Relaxed structures from a DFT study of interstitial Mo in AlSb (F-43m)

They can include metastable forms and reference structures, such as a clean host or a free molecule. Learned potentials proposed many of the starting structures, and made any amorphous part.

A periodic cell (Al27MoSb27, charge -1, net moment 1 μB), relaxed in DD-RSH-CAM:
55
Lattice="9.2372 0 -9.2372 0 9.2372 -9.2372 9.2372 9.2372 0" pbc="T T T"
Al 12.329 12.321 -18.43
Al 15.408 15.397 -18.437
Sb 10.798 10.759 -16.915
Sb 13.879 13.867 -16.911
Sb 16.931 16.975 -16.928
Al 9.287 12.322 -15.382
Al 15.363 12.262 -15.366
Al 18.435 15.392 -15.407
Al 12.37 15.418 -15.346
Sb 10.754 7.674 -13.858
Sb 13.862 10.702 -13.851
Sb 7.717 10.803 -13.854
Mo 13.858 13.875 -13.854
Sb 16.908 13.86 -13.877
Sb 13.858 17.026 -13.854
Sb 10.807 13.868 -13.832
Al 15.34 15.409 -12.369
Al 12.303 6.145 -12.303
Al 9.228 9.223 -12.314
Al 6.168 12.331 -12.308
Al 12.351 12.262 -12.347
Al 18.428 12.317 -12.328
Al 9.279 15.397 -12.305
Sb 10.768 4.586 -10.771
Sb 7.673 7.667 -10.801
Sb 13.857 7.674 -10.756
Sb 4.621 10.802 -10.762
Sb 10.784 10.775 -10.788
Sb 16.92 10.755 -10.791
Sb 7.709 13.881 -10.768
Sb 13.836 13.86 -10.799
Sb 10.786 16.975 -10.781
Al 15.386 12.315 -9.281
Al 12.305 15.392 -9.274
Al 9.242 0.017 -9.234
Al 9.235 6.149 -9.239
Al 6.159 9.223 -9.247
Al 12.313 9.224 -9.233
Al 9.235 12.308 -9.24
Sb 7.706 4.585 -7.704
Sb 4.617 7.674 -7.719
Sb 10.796 7.669 -7.68
Sb 7.687 10.775 -7.692
Sb 13.85 10.801 -7.716
Sb 10.764 13.875 -7.71
Al 6.157 0.049 -6.158
Al 6.172 6.146 -6.172
Al 9.242 9.224 -6.164
Al 12.306 12.33 -6.167
Al 3.088 9.187 -6.149
Sb 4.619 4.625 -4.619
Sb 7.721 7.674 -4.618
Sb 10.756 10.802 -4.625
Al 3.078 0.05 -3.083
Al 6.155 9.185 -3.083

A periodic cell (Al27MoSb27, charge +4), relaxed in DD-RSH-CAM:
55
Lattice="9.2372 0 -9.2372 0 9.2372 -9.2372 9.2372 9.2372 0" pbc="T T T"
Sb 10.763 10.77 -16.957
Sb 13.89 13.818 -16.898
Sb 16.948 16.946 -16.936
Al 6.207 9.259 -15.406
Al 12.296 9.276 -15.422
Sb 10.804 7.702 -13.854
Sb 13.869 10.825 -13.869
Mo 13.855 13.81 -13.876
Sb 16.97 13.85 -13.89
Sb 10.767 13.861 -13.868
Sb 13.845 16.975 -13.857
Sb 7.708 10.796 -13.848
Al 6.175 6.204 -12.365
Al 9.22 9.234 -12.358
Al 15.435 9.275 -12.303
Al 12.217 12.312 -12.279
Sb 10.801 4.621 -10.789
Sb 7.706 7.682 -10.769
Sb 13.886 7.689 -10.788
Sb 4.619 10.8 -10.809
Sb 16.96 10.777 -10.769
Sb 13.853 13.828 -10.816
Sb 7.71 13.858 -10.8
Sb 10.771 16.954 -10.777
Sb 10.755 10.692 -10.739
Al 9.238 6.132 -9.254
Al 3.074 6.205 -9.267
Al 6.106 9.243 -9.287
Al 9.265 12.386 -9.258
Al 6.193 3.064 -9.245
Al 12.295 3.068 -9.232
Al 12.4 9.245 -9.225
Al 18.471 9.239 -9.239
Al 6.206 15.419 -9.227
Sb 10.776 7.692 -7.754
Sb 7.758 10.693 -7.79
Sb 7.69 4.624 -7.699
Sb 4.621 7.708 -7.701
Sb 13.874 10.786 -7.677
Sb 10.81 13.861 -7.711
Al 3.11 3.117 -6.161
Al 9.233 3.063 -6.193
Al 0.036 6.211 -6.201
Al 6.165 6.193 -6.168
Al 12.309 6.233 -6.154
Al 6.308 12.279 -6.214
Al 9.284 9.247 -6.144
Sb 4.635 4.644 -4.63
Sb 7.698 7.72 -4.645
Sb 10.784 10.811 -4.645
Al 3.029 0.04 -3.065
Al 0.014 3.07 -3.063
Al 6.156 3.115 -3.096
Al 3.098 6.181 -3.083
Al 9.238 6.225 -3.073

A periodic cell (Al27MoSb27, charge -2, net moment 2 μB), relaxed in DD-RSH-CAM:
55
Lattice="9.2372 0 -9.2372 0 9.2372 -9.2372 9.2372 9.2372 0" pbc="T T T"
Sb 13.861 13.892 -17.008
Sb 16.917 16.953 -16.964
Sb 10.814 10.775 -16.934
Al 9.311 12.315 -15.371
Al 15.315 12.31 -15.441
Al 12.378 15.378 -15.397
Al 18.412 15.392 -15.404
Sb 10.748 7.691 -13.875
Sb 7.714 10.782 -13.876
Sb 13.861 10.778 -13.85
Sb 16.885 13.855 -13.891
Sb 13.858 16.966 -13.853
Sb 10.831 13.862 -13.818
Mo 13.858 13.879 -13.847
Al 12.295 6.153 -12.322
Al 3.09 9.242 -12.318
Al 9.231 9.223 -12.315
Al 6.17 12.312 -12.326
Al 12.394 12.308 -12.268
Al 18.403 12.31 -12.341
Al 9.301 15.397 -12.311
Al 15.337 15.373 -12.317
Sb 10.745 4.596 -10.8
Sb 7.685 7.67 -10.802
Sb 13.841 7.709 -10.793
Sb 4.631 10.78 -10.782
Sb 10.783 10.78 -10.786
Sb 16.906 10.77 -10.774
Sb 7.733 13.86 -10.801
Sb 10.8 16.954 -10.75
Sb 13.857 13.888 -10.702
Al 9.243 0.018 -9.235
Al 6.146 3.076 -9.216
Al 9.234 6.144 -9.237
Al 3.074 6.154 -9.192
Al 6.167 9.219 -9.244
Al 12.305 9.219 -9.233
Al 9.236 12.292 -9.24
Sb 7.725 4.593 -7.674
Sb 4.63 7.709 -7.681
Sb 10.786 7.67 -7.675
Sb 7.687 10.783 -7.692
Sb 13.84 10.778 -7.694
Sb 10.743 13.857 -7.677
Al 6.176 6.153 -6.153
Al 9.24 9.224 -6.164
Al 15.383 9.237 -6.162
Al 3.103 9.23 -6.132
Al 12.305 12.312 -6.15
Sb 4.618 4.627 -4.619
Sb 7.726 7.691 -4.603
Sb 10.758 10.782 -4.605
Al 6.141 9.227 -3.1
Al 3.092 3.084 -0.023
Al 6.165 6.156 -0.05

A periodic cell (Al27MoSb27, charge +4, net moment 2 μB), relaxed in DD-RSH-CAM:
55
Lattice="9.2372 0 -9.2372 0 9.2372 -9.2372 9.2372 9.2372 0" pbc="T T T"
Sb 10.758 10.758 -16.951
Sb 13.858 13.835 -16.907
Sb 16.944 16.938 -16.939
Al 12.282 9.244 -15.432
Sb 13.855 10.808 -13.857
Sb 10.803 13.839 -13.855
Mo 13.855 13.812 -13.859
Sb 16.91 13.84 -13.859
Sb 13.856 16.915 -13.859
Sb 10.786 7.692 -13.849
Sb 7.691 10.782 -13.845
Al 9.23 9.242 -12.356
Al 15.431 9.243 -12.281
Al 6.234 6.255 -12.236
Al 12.21 12.236 -12.214
Sb 10.788 4.617 -10.786
Sb 13.855 7.687 -10.782
Sb 4.623 10.78 -10.789
Sb 16.952 10.76 -10.763
Sb 7.693 13.844 -10.783
Sb 13.851 13.833 -10.804
Sb 10.769 16.939 -10.771
Sb 7.753 7.742 -10.717
Sb 10.719 10.703 -10.716
Al 6.193 3.044 -9.229
Al 9.237 6.115 -9.238
Al 3.045 6.193 -9.235
Al 6.109 9.243 -9.245
Al 12.364 9.242 -9.229
Al 9.239 12.362 -9.237
Al 9.236 18.463 -9.239
Sb 10.722 7.739 -7.758
Sb 7.754 10.704 -7.761
Sb 7.687 4.617 -7.689
Sb 4.62 7.688 -7.692
Sb 13.851 10.78 -7.686
Sb 10.784 13.843 -7.692
Al 6.269 12.238 -6.258
Al 6.195 0.014 -6.188
Al 9.228 3.047 -6.192
Al 0.011 6.196 -6.191
Al 6.151 6.169 -6.153
Al 12.24 6.256 -6.237
Al 3.091 3.097 -6.149
Al 9.245 9.243 -6.122
Sb 4.62 4.618 -4.618
Sb 7.691 7.692 -4.626
Sb 10.784 10.781 -4.63
Al 3.044 0.012 -3.051
Al 6.149 3.098 -3.086
Al 3.087 6.168 -3.084
Al 0.01 3.047 -3.046
Al 9.229 6.197 -3.046
Al 3.044 3.044 -0.008
Al 6.195 6.193 -0.002
